compound	symmetry	experimental value	method	V/N [A^3/atom]
potassium lanthanum sulfide	P6₃/mmc	KLaS2 (R-3m): volume = 28.79 Å³/atom (300 K, diffraction)	r2SCAN+rVV10	28.8
In7 Pt4 Sr3	C2/m	-	r²SCAN	23.6
Ba2 O8 Pu3	C2/m	-	r²SCAN	18.9
Ba1 Ca2 Se4 Sr1	P2/m	-	r2SCAN+rVV10	29.4